Q: What does r2SCAN give for Cu2CdSnTe4 (#121) (+2.4% biaxial strain in (110), no Poisson relaxation)?
A: The mean distance to the nearest neighbour is 2.685 Å, the shortest distance from Te to its first shell of neighbours is 2.621 Å and the longest distance from Te to its first shell of neighbours is 2.895 Å.

Q: What does r2SCAN give for Co2Ir2NiAg (#38)?
A: The magnetic moment is 1.05 μB/atom.

Task: estimate the HSE06 result for Pb2FeTaO6 (#25) (uniaxial strain ∥ [001]: +2%) (remark: not the ground state).
Answer: magnetic moment 0.50 μB/atom

Q: What does HSE06 give for FeIr2 (P-3m1) (spins up-up-down)?
A: The density of states within about 0.4 eV of the Fermi level is 0.606 states/eV per atom, the spin polarisation near the Fermi level is -4.86 % and the largest spin moment on one atom is 3.399 μB.

Q: What does HSE12s give for Hf2SnS4Se2 (#156) (1 GPa)?
A: The calculated smallest direct gap is 2.077 eV.

Q: What does r2SCAN+D3(BJ) give for C12H16Cl2AuN4O2 (P-1) (+0.8% biaxial strain in the (001) plane)?
A: The volume is 10.1 Å³/atom.

Experimentally, unstrained Pu2O2S (P-3m1) has a volume of 18.13 Å³/atom (diffraction).
Q: What does MACE-MPA-0 (machine-learned potential) give for Pu2O2S (#164) (uniaxial strain ∥ [0001]: +1.6%)?
A: The volume is 17.5 Å³/atom.

Q: What does r2SCAN+rVV10 give for LaCoPtSi2 (#129) (with the lattice vectors of LaIrPtSi2)?
A: The magnetic moment is 0.13 μB/atom.

Task: estimate the PBEsol result for Zr3Co3Zn2Hg (Amm2) (Amm2 order with 50% unlike pairs).
Answer: formation energy -0.30 eV/atom

Task: estimate the optB88-vdW result for C7H5Cl2NO2 (#2) (with the lattice vectors of C7H5Br2NO2).
Answer: calculated band gap 2.71 eV

Q: What does PBEsol give for Ba2LiAg3Al4 (#115)?
A: The formation energy is -0.18 eV/atom.

Q: What does r2SCAN give for CuZrPO5 (#15)?
A: The formation energy is -2.57 eV/atom.

Task: estimate the PET-MAD-S 1.6 (machine-learned potential) result for ordered PbSn0.5Si0.5As2 (#82) (remark: without LO-TO splitting).
Answer: highest zone-center phonon 385 cm-1

Task: estimate the PET-OMat-S (machine-learned potential) result for TiNi3 (#11).
Answer: shear modulus (Hill average) 76.57 GPa, Young's modulus (Hill average) 202.2 GPa, energy relative to the I4/mmm structure -3.80 meV/atom, Poisson's ratio (Hill average) 0.320, longitudinal speed of sound in a polycrystal 6.048 km/s and transverse speed of sound in a polycrystal 3.110 km/s

Q: What does r2SCAN give for LuNi4Ga2Al (#166) ((10-10) biaxial strain, ε = -0.5%)?
A: The density of states within about 0.2 eV of the Fermi level is 0.451 states/eV per atom, the energy relative to the unstrained cell is 0.403 meV/atom and the mean in-plane stress, positive in tension is -0.968 GPa.

Task: estimate the HSE06 result for CoCu3Ni3 (#44) (remark: doubtful: it includes the strain energy of another functional's geometry).
Answer: formation energy 0.05 eV/atom

Q: What does HSE06+D3 give for C6H10Cl4N4Sn (P-1)?
A: The volume is 14.1 Å³/atom.

Q: What does PET-OMat-S (machine-learned potential) give for H4NiNBr3 (P63)?
A: The volume is 16.6 Å³/atom.

Q: What does r2SCAN give for Mg2ZrMnN4 (P2/m)?
A: The density is 5.040 g/cm³, the mean distance to the nearest neighbour is 2.131 Å, the lattice constant a is 5.274 Å, the lattice constant b is 3.097 Å, the lattice constant c is 5.362 Å and the β of the conventional cell is 109.4 °.

Task: estimate the rev-vdW-DF2 result for SnTeS4 (#10).
Answer: formation energy -0.27 eV/atom

Q: What does PBEsol give for NiPt3Te4 (#69)?
A: The density of states within about 0.2 eV of the Fermi level is 0.185 states/eV per atom.

Q: What does PBEsol give for CaN6 (#70) ((100) biaxial strain, ε = -1.2%)?
A: The energy relative to the unstrained cell is 1.144 meV/atom and the mean in-plane stress, positive in tension is -0.997 GPa.

Q: What does MS0 give for WSn2S3Te2Se (Cm)?
A: The density of states within about 0.2 eV of the Fermi level is 0.517 states/eV per atom.

Q: What does EAM (force field) give for Ti4WCu3 (P4/mmm)?
A: The bulk modulus is 134 GPa.